## Ni3Ru3ZrSc in P-4m2, #115
PET-MAD-S 1.6 (machine-learned potential) results
atomic volume: 13.9 Å³/atom

## Ni7PdSi8 in Pm, #6, -1% (010) biaxial strain
PBE results
maximum distance from Si to its first-shell neighbors: 2.797 Å
relative change in the (010) interplanar spacing: 1.447 %

## ordered Ga0.5Al0.5As0.25Sb0.75 in R3m, #160, -1.5% uniaxial strain parallel to [0001]
LDA results
atomic volume: 26.3 Å³/atom

## cubic strontium fluoride, +0.5% (110) biaxial strain
PBEsol results
computed E_g (direct): 6.960 eV

## cubic cesium lead bromide in Pm-3m, #221
revPBE results
computed E_g (direct): 1.620 eV

## VTaGe2Si2 in Cm, #8
rSCAN results
density of states at the Fermi energy: 0.318 states/eV per atom

## 4H-germanium, shear strain of +3.38% between the [1-100] and [0001] directions
PET-OMat-S (machine-learned potential) results
elastic strain energy: 2.997 meV/atom
σ_shear: 1.203 GPa

## ordered In0.5Ga0.375Al0.125N in Pm, #6, +2% equibiaxial strain in (001), other strain components zero
PBE results
m_h* (harmonic average over directions): 0.181 m₀
elastic strain energy: 10.22 meV/atom
half-trace of the in-plane stress tensor (compression negative): 5.947 GPa

## alpha-PbO2-type SnO2 in Pbcn
PBEsol+U results
computed E_g (direct): 0.737 eV
experiment: SnO2 (Pbcn): band gap 3.74 eV (film, optical transmission)

## ordered MgTe0.25Se0.75 in R3m, #160
HSE06 results
computed energy gap: 2.37 eV

## Al2LuYO6 in P-3m1, #164, uniaxial ε_[0001] = +3.6%, ε_⊥ = 0
r²SCAN results
average distance from each atom to its closest neighbor: 1.962 Å
minimum distance from Al to its nearest neighbors: 1.859 Å
maximum distance from Al to its first-shell neighbors: 1.971 Å

## scheelite-type NaO4I, external pressure of 3 GPa
HSE06@PBE results
computed energy gap: 3.85 eV

## Ga4TeSe2S in P3m1
PBE+D3(BJ) results
remark: without LO-TO splitting
top zone-centre optical mode: 310 1/cm

## MgZn3S2Se2 in P3m1, at 4 GPa
PBEsol results
atomic volume: 20.5 Å³/atom

## MgZn4O5 in Cm, -2% biaxial strain in the (100) plane
PBE results
atomic volume: 12.1 Å³/atom

## ReSeS in P-6m2, on the lattice of WSeS
PBE+D3(BJ) results
average distance from each atom to its closest neighbor: 2.450 Å
average of the 6 shortest interatomic distances from the Re site: 2.468 Å

## AlB2-type TiB2 in P6/mmm, at 16 GPa
PBEsol results
electronic DOS in a window of about ±0.2 eV centered on the Fermi energy: 0.117 states/eV per atom

## SnCuCo in P63/mmc, #194
MACE-MPA-0 (machine-learned potential) results
atomic volume: 14.5 Å³/atom

## Au4Fe in R-3m, #166
EAM (force field) results
atomic volume: 15.9 Å³/atom

## ordered Sb2Te0.5Se0.5 in P-3m1, #164
SevenNet-0 (machine-learned potential) results
remark: without LO-TO splitting
top zone-centre optical mode: 164 1/cm

## ordered Ga1.5In0.5O3 in Cm, #8, external pressure of 2.5 GPa
HSE06@PBE results
computed E_g (direct): 3.473 eV
experiment: Ga1.5In0.5O3 (alloy, monoclinic beta-Ga2O3 type (dominant), C2/m): band gap 4.55 eV (film)

## Cs2PbCuBr6 in Fm-3m
PBEsol results
computed energy gap: 0.00 eV

## Al3PAs2 in P3m1, #156
MACE-MPA-0 (machine-learned potential) results
remark: without LO-TO splitting
top zone-centre optical mode: 419 1/cm

## ordered Ge0.375Si0.625 in Cm, #8
PBEsol results
remark: doubtful
CBM effective mass: 0.26 m₀

## WTi3Ge3Si5 in P2, #3
PBEsol results
electronic DOS in a window of about ±0.4 eV centered on the Fermi energy: 0.330 states/eV per atom

## AlIn2As3 in Pm, #6, +1.2% uniaxial strain parallel to [100]
MS2 results
computed E_g (direct): 0.605 eV

## GeSi2N4 in P21/m, +1% uniaxial strain along [001]
HSE06@PBE results
computed energy gap: 4.91 eV

## MoTa2C3 in C2/m, #12, +1.5% uniaxial strain parallel to [001]
PBEsol results
electronic DOS in a window of about ±0.4 eV centered on the Fermi energy: 0.401 states/eV per atom
elastic strain energy: 3.577 meV/atom
σ_uniaxial (tensile > 0): 7.095 GPa

## CuLiAg2Lu4S8 in Cm, #8, -0.75% (001) biaxial strain
PBEsol results
atomic volume: 20.2 Å³/atom

## tellurium-I, +0.8% uniaxial strain parallel to [11-20]
PBEsol results
elastic strain energy: 0.118 meV/atom
σ_uniaxial (tensile > 0): 0.243 GPa

## wurtzite AlP in P63mc, +1.12% shear strain between [11-20] and [0001]
TASK results
computed energy gap: 2.95 eV
experiment: unstrained AlP (phase not stated): band gap 2.45 eV (approximate)

## ordered Hf0.8Zr0.2N in R-3m, #166
r²SCAN results
remark: doubtful: it includes the strain energy of another functional's geometry
formation enthalpy: -1.99 eV atom⁻¹